Computed values

YZn5 intermetallic in P6/mmm | r²SCAN | volume 16.6 Å³ per atom; vs lab value: volume 17.00 Å³/atom (diffraction)
Ni7Si3 in C2/m | r²SCAN | volume 10.6 Å³ per atom
Th2Cu2Sn intermetallic in Cmmm | r²SCAN | volume 22.9 Å³ per atom
BaZr(BO3)2 in R-3c | r²SCAN | volume 13.2 Å³ per atom; vs lab value: BaZr(BO3)2 (R3c): volume 13.07 Å³/atom (diffraction)
Mg8Sn8Sb15As in C2 | HSEsol | volume 33.3 Å³ per atom
Ag18Bi5RhSe18 (silver bismuth rhodium selenide) in P1 | r2SCAN+rVV10 | volume 23.0 Å³ per atom
Nb2BS MAX phase | r²SCAN | volume 14.2 Å³ per atom
ThAsSe in P4/nmm | r²SCAN | volume 24.4 Å³ per atom
Cd5OS4 in I-4 | r2SCAN+rVV10 | volume 22.9 Å³ per atom
La2Ga6Al intermetallic in C2/m, spin-restricted | r²SCAN | volume 20.6 Å³ per atom
Sc3CP in Cmcm | r²SCAN | volume 16.6 Å³ per atom
MAX-phase Ti2GaN | r2SCAN+rVV10 | volume 12.8 Å³ per atom
Fe64NiSi63 (iron nickel silicide) in Pm-3m | r²SCAN | volume 10.1 Å³ per atom
InGa2Te3 (indium gallium telluride) in C2/m | HSE | volume 35.3 Å³ per atom
La4Ga2O9 cuspidine | HSE | volume 16.3 Å³ per atom; vs lab value: volume 16.34 Å³/atom (diffraction)
Zr10Al3Sb3 (zirconium aluminum antimonide) in P-62m | r²SCAN | volume 21.7 Å³ per atom